Simulation summary

Formula	Space group	System	Theory	Remark	Result	expt.
GeI₂ (germanium diiodide)	P6₃mc, hexagonal	-	r2SCAN+rVV10	-	density 5.08 g/cc; decomposition energy ΔE_d (compound minus competing phases) -42 meV/atom; cohesive energy of the solid 2.63 eV/atom	GeI2 (P-3m1): cohesive energy = 2.31 eV per atom (heats of formation)
beta-SrCN2	R-3m	-	AFQMC on cohesion (with the RPA's size correction)	-	auxiliary-field QMC cohesive energy E_coh 5.64 eV/atom; fraction of the cohesive energy due to electron correlation 37 %	-
Li2Mg2GeO5	P21	-	r2SCAN meta-GGA	-	ΔH_f -2.44 eV/atom	-
AgF₆KNi₂	Fm-3m, cubic	-	DFT (PBE)	-	maximum atomic magnetic moment μ_max 1.55 μ_B; magnetic polarization J 0.00 T; E(lowest non-FM order) − E(FM) -193 meV per magnetic atom	-
As₂Te₂Ti₃	R-3m, rhombohedral	-	rev-vdW-DF2	-	net magnetization 0.00 μB per atom	-
Cu₂ILa₂	P6₃/mmc, hexagonal	-	DFT (PBE)	-	ΔH_f -0.60 eV/atom	-
ilmenite-type lithium niobate	R-3, rhombohedral	-	the RPA on the volume (on PBEsol's orbitals)	-	V_0 (RPA) 11.08 Å3/atom	volume = 11.26 Å³/atom (diffraction)
Ge₃Ta₅	I4/mcm, tetragonal	-	r2SCAN meta-GGA	-	density 14.12 g/cc; cohesive energy of the solid 6.85 eV/atom; D(E_F) 0.38 per eV per atom	-
Er₂InNi₂	P4/mbm, tetragonal	-	r2SCAN meta-GGA	4f moments left out	net magnetization 0.00 μB per atom	-
CoCs₂I₆Na	Fm-3m, cubic	-	r2SCAN meta-GGA	-	calculated band-gap energy 0.56 eV	-
CrO₃Tl₃	P6₃/m, hexagonal	-	r2SCAN meta-GGA	-	ΔH_f -1.26 eV/atom	-
Cs₂Sn₄Sr	P2₁/m, monoclinic	temperature: 300, doping: 20	r2SCAN meta-GGA	-	n-type N_v*K* at 300 K and a carrier density of 10²⁰ cm⁻³ 4.6; ratio of the maximum n-type power factor along the best axis to the worst-axis power factor at the same carrier concentration and 300 K 5.0; complexity factor N_v*K* at a hole doping level of 10²⁰ cm⁻³ and T = 300 K 3.7; p-type PF_best/PF_worst at 300 K and the optimal doping for the best axis 366.3	-
Cl₆KVW	P312, trigonal	-	r2SCAN+U+rVV10	-	density 3.34 g/cc; decomposition energy ΔE_d (compound minus competing phases) 8 meV/atom	-
BiCoO₄	I4₁md, tetragonal	-	r2SCAN+U	-	ΔH_f -1.01 eV/atom	-
Cl₄CrTl₂	I4/mmm, tetragonal	-	r2SCAN meta-GGA	-	net magnetization 0.57 μB per atom	-
CuSnTm	P6₃mc, hexagonal	-	DFT (PBE)	-	volume 21.1 Å3/atom	-
CuPSiZr	P4/nmm, tetragonal	-	r2SCAN meta-GGA	-	bulk modulus 146 GPa	-
RbBr3	Pnma	start: HSE06	GW (G₀W₀@HSE06)	-	calculated band-gap energy 4.80 eV	-
CsNaCd2Te3	P2221	-	r2SCAN+rVV10	-	net magnetization 0.00 μB per atom	-
Be2AlB2	Pmma	-	r2SCAN meta-GGA	-	net magnetization 0.00 μB per atom	-
AgSe₆Ti₂V	P-31m, trigonal	-	r2SCAN+rVV10	-	calculated band-gap energy 0.00 eV	-
CuO₃V	R32, rhombohedral	-	DFT (PBE)	-	net magnetization 0.00 μB per atom	-
AlAu₂Ti	Fm-3m, cubic	-	r2SCAN meta-GGA	-	ΔH_f -0.46 eV/atom	-
AgTaS3	Cmcm	-	HSE06 hybrid DFT	-	net magnetization 0.00 μB per atom	-